Computed values

## trigonal Ge<sub>2</sub>Sb<sub>2</sub>Te<sub>5</sub>, -1% [11-20] uniaxial strain
rev-vdW-DF2 results
lattice constant a: 4.271 Å
lattice constant c: 17.20 Å
density: 6.312 g/cm³
mean distance to the nearest neighbour: 2.994 Å
shortest distance from Te to its first shell of neighbours: 2.978 Å
longest distance from Te to its first shell of neighbours: 3.191 Å
experiment: unstrained Ge2Sb2Te5 (stable trigonal, P-3m1): a = 4.2, c = 17.2 Å (electron diffraction); unstrained Ge2Sb2Te5 (trigonal, P-3m1): density = 6.35 g/cm³ (single crystal, X-ray density)

## tetragonal Ba<sub>4</sub>BiSb (I4mm, No. 107)
r2SCAN results
lattice constant a: 5.279 Å
lattice constant c: 19.14 Å
density: 5.479 g/cm³
mean distance to the nearest neighbour: 3.593 Å
shortest distance from Sb to its first shell of neighbours: 3.554 Å
longest distance from Sb to its first shell of neighbours: 3.833 Å

## omega-phase Ti
r2SCAN results
lattice constant a: 4.570 Å
lattice constant c: 2.825 Å
density: 4.667 g/cm³
mean distance to the nearest neighbour: 2.701 Å
experiment: a = 4.62, c = 2.829 Å (300 K, X-ray diffraction); Ti (hexagonal, P63/mmc): density = 4.54 g/cm³

## ScNbO4 (P-4m2)
PBE results
lattice constant a: 3.511 Å
lattice constant c: 5.253 Å
density: 5.176 g/cm³
mean distance to the nearest neighbour: 2.011 Å
shortest distance from Sc to its first shell of neighbours: 2.051 Å
longest distance from Sc to its first shell of neighbours: 2.051 Å